We ran AM05 on hexagonal intermetallic MoCo7 in P-6m2 (remark: doubtful: it includes the strain energy of another functional's geometry) and found that its formation energy per atom is 0.0 eV atom⁻¹.

We ran PET-MAD-S 1.6 (machine-learned potential) on orthorhombic intermetallic Ru6Al5Pb in Cmmm and found that its formation energy per atom is -0.5 eV atom⁻¹.

We ran optB88-vdW on orthorhombic VSiCSn in Pmm2 (remark: doubtful: it includes the strain energy of another functional's geometry) and found that its formation energy per atom is 0.8 eV atom⁻¹.

We ran r2SCAN meta-GGA on cubic intermetallic TiCo4Pt in F-43m (remark: doubtful) and found that its formation energy per atom is -0.3 eV atom⁻¹.

We ran r2SCAN meta-GGA on tetragonal silver bismuth ditelluride (AgBiTe2) in P4/mmm and found that its formation energy per atom is -0.1 eV atom⁻¹.

We ran RPA@PBEsol on orthorhombic intermetallic AuPd3 in Cmmm (remark: doubtful: it includes the strain energy of another functional's geometry) and found that its formation energy per atom is 0.0 eV atom⁻¹.

We ran rev-vdW-DF2 on HfTiS3Se in Cm and found that its formation energy per atom is -1.5 eV atom⁻¹.

We ran DFT (PBEsol) on Hg4SSe3 in C2/m and found that its formation energy per atom is -0.1 eV atom⁻¹.

When Ir3Au in R-3m is calculated with OFR2, the formation energy per atom is 0.2 eV atom⁻¹.

We ran PET-OMat-S (machine-learned potential) on trigonal lithium samarium copper phosphide LiSmCu2P2 in P-3m1 and found that its formation energy per atom is -0.8 eV atom⁻¹.

When trigonal TeBiCl in P3m1 is calculated with r2SCAN+D3(BJ), the formation energy per atom is -0.7 eV atom⁻¹. When TeBiCl (P63mc) is measured, the formation enthalpy is -0.5709 eV/atom (298 K, from decomposition vapour pressure data).

When trigonal Ca2CN2H2 in P-3m1 is calculated with DFT (PBEsol), the formation energy per atom is -0.8 eV atom⁻¹.

We ran RPA@r2SCAN on tetragonal dialuminum monoxide (Al2O) in I4_1/amd and found that its formation energy per atom is -1.3 eV atom⁻¹.

We ran vdW-DF2 on tetragonal strontium scandium niobium oxide Sr2ScNbO6 in I4/m and found that its formation energy per atom is -3.6 eV atom⁻¹.

We ran HSE06 hybrid DFT on monoclinic ordered Si0.5Ge0.5S2 in C2 and found that its formation energy per atom is -0.5 eV atom⁻¹.

We ran HSE06 hybrid DFT on trigonal intermetallic BaYCu2Pb2 in P-3m1 (remark: doubtful: it includes the strain energy of another functional's geometry) and found that its formation energy per atom is -0.5 eV atom⁻¹.

We ran PET-OMat-S (machine-learned potential) on Hf2Ni3CuGa2 in P3m1 and found that its formation energy per atom is -0.5 eV atom⁻¹.

We ran DFT (PBEsol) on orthorhombic ordered Ba0.5Sr0.5Al2Se2Te2 in C222 and found that its formation energy per atom is -1.0 eV atom⁻¹.

When triclinic C10H7Br2NO3S in P-1 is calculated with r2SCAN+D3(BJ), the formation energy per atom is -0.3 eV atom⁻¹.

We ran DFT-LDA on orthorhombic Ga4Al3P4As3 in Imm2 and found that its formation energy per atom is -0.5 eV atom⁻¹.

We ran DFT-LDA on tetragonal intermetallic Ti5Zn2Al in I4/mmm (remark: doubtful: it includes the strain energy of another functional's geometry) and found that its formation energy per atom is -0.2 eV atom⁻¹.

We ran DFT-LDA on triclinic C14H14N4S4 in P-1 (remark: doubtful: it includes the strain energy of another functional's geometry) and found that its formation energy per atom is 0.0 eV atom⁻¹.

When MgAg2SnS4 in P-42m is calculated with DFT (PBEsol), the formation energy per atom is -0.5 eV atom⁻¹.

When orthorhombic CsMg3ZnPAs2 in Pmm2 is calculated with r2SCAN+rVV10 (remark: doubtful: it includes the strain energy of another functional's geometry), the formation energy per atom is -0.7 eV atom⁻¹.